* (10-10)-oriented LaNaTe2 surface (R-3m), 6.6 Å slab: DFT (PBEsol) ionisation energy 4.33 eV
* (11-20)-oriented Bh PtCo surface (P-6m2), 6.7 Å slab: MEAM (force field) surface energy 2.31 J m-2
* Co2TaZr2Si3 (Cmc21), neutral Si vacancy defect (site 3 of 3), vs. pure elements, 48 atoms/cell: PET-OMAD-S (machine-learned potential) E_f 3.99 eV
* Si3C2Ge (Pmm2), neutral C vacancy defect (site 1 of 3), supercell size: 24 atoms: WC N(E) within ~0.4 eV of E_F 0.177 states/eV per atom
* BiCs2SbO4 (C2): MACE-MPA-0+D3(BJ) (machine-learned potential) (remark: doubtful: it relaxed to a cell whose proportions differ from the given one's by over 8%) heat of formation -1.62 eV per atom
* ZrHfGe2O8 (I-4): DFT (PBE) atomic volume 10.7 Å³/atom
* YSiGeTaO8 (I-4): DFT (PBEsol) (remark: doubtful) average distance between Ge and its 4 nearest neighbours 1.778 Å
* Co (Fd-3m), (001) surface, 5.9 Å film: DFT (PBEsol) surface energy 2.76 J m-2; vs experimental value: Co (Fm-3m): mean surface energy 2.282 J/m² (high temperature, near melting point)
* (100)-oriented TlNi2S2 surface (I4/mmm), 5.6 Å slab: DFT (PBEsol) average nearest-neighbor distance 2.307 Å, extent of the slab's atomic coordinates along the surface normal 3.974 Å, closest atom–atom distance 2.061 Å
* Al2Ga5InP8 (I-4): SevenNet-l3i5 (machine-learned potential) atomic volume 21.5 Å³/atom
* B2 AlNi, Ga-on-Al substitution, Ga doping level: 25%: DFT (PBEsol) N(E) within ~0.4 eV of E_F 0.455 states/eV per atom
* (11-20)-oriented Al2GaIn2As5 surface (R3m), 6.2 Å slab: PBEsol+D3(BJ) conduction band minimum below the vacuum level 4.72 eV
* (100)-oriented B-type Y2O3 surface, 18.2 Å slab: DFT (PBEsol) ionisation energy 5.23 eV
* Zr4Si5Ge3 (Cm): r2SCAN meta-GGA (remark: doubtful: it includes the strain energy of another functional's geometry) heat of formation -0.64 eV per atom
* Ti2ZrN3 (I4/mmm), Nb-on-Ti substitution, 1/10 substitution: DFT-LDA (remark: doubtful: it includes the strain energy of another functional's geometry) substitution energy 1.36 eV
* 3R-WS2 (R3m), 2D slab, 4-layer-thick film: r²SCAN+rVV10 (remark: doubtful) conduction band minimum below the vacuum level 3.98 eV
* willemite-II Si3N4 (I-43d), C substituting for N, 1 in 16: r2SCAN meta-GGA (remark: doubtful: it includes the strain energy of another functional's geometry) substitution energy 3.19 eV
* NaYS2 (R-3m): r²SCAN+rVV10 computed widest band gap in the vicinity of the Fermi level 2.678 eV, computed E_LUMO − E_HOMO 2.678 eV; vs experimental value: NaYS2 (R-3m): band gap 4.01 eV (doped, band edge in photoluminescence excitation)
* ZrSnSi2O8 (Pmmm): DFT (PBEsol) atomic volume 10.4 Å³/atom
* CdPbBr4 (P2/m), 2D slab, 2-layer-thick film: HSE06@PBE computed direct gap E_g,dir 4.040 eV
* NbScS4 (P2/m): optB88-vdW N(E) within ~0.2 eV of E_F 0.136 states/eV per atom
* NbTaO5 (P2/m), P-on-O substitution (next to 2 Nb), 1/20 substitution: SevenNet-l3i5 (machine-learned potential) substitution energy 6.10 eV
* (11-20)-oriented PdRuSi4 surface (R-3m), 4.0 Å slab: PET-OMat-S (machine-learned potential) surface energy 1.07 J m-2
* 24H-CdI2, 2D slab, 3-layer-thick film: PBE0@PBE ionisation energy 7.28 eV
* Ti3W3Al2C4 (P-3m1): DFT (PBE) heat of formation -0.51 eV per atom
* NbTaLi2O6 (R3): DFT (PBEsol) crystallographic density D_x 5.762 g/cm³, average nearest-neighbor distance 1.947 Å, lattice parameter a 5.199 Å, lattice parameter c 14.17 Å, average distance between Nb and its 6 nearest neighbours 2.002 Å, average distance between Ta and its 6 nearest neighbours 2.000 Å
* (110)-oriented Ge surface (Ia-3), 4.9-Å-thick slab passivated with hydrogen: PET-OMat-S (machine-learned potential) excess energy per unit surface area vs. the bulk and free H2 molecules 0.270 J m-2
* Hf2SSe2Te (Pm): r²SCAN+rVV10 atomic volume 26.4 Å³/atom
* (11-20)-oriented CoPdOSe surface (R3m), 6.3 Å slab: DFT (PBE) N(E) within ~0.2 eV of E_F 0.608 states/eV per atom
* Ag (Fm-3m), (111) surface, 7.0 Å film: DFT (PBEsol) vacuum work function 4.54 eV; vs experimental value: work function 4.5 eV (single crystal, (111) face, 298 K, UPS secondary electron cutoff)
* BiSb3Se6, Sn-on-Sb substitution (site 1 of 3) in a sheet, 1/6 substitution: TPSS vacuum work function 5.24 eV
* SnGa2Cd3O8 (Cm): MACE-MPA-0 (machine-learned potential) Hill-averaged shear modulus G_H 35.95 GPa, Hill Young's modulus E_H 98.81 GPa, Poisson's ratio (Voigt–Reuss–Hill average) 0.374, longitudinal acoustic velocity (polycrystalline average) 5.281 km s⁻¹, transverse acoustic velocity v_T in polycrystalline form 2.366 km s⁻¹, Debye temperature (elastic) 334.9 K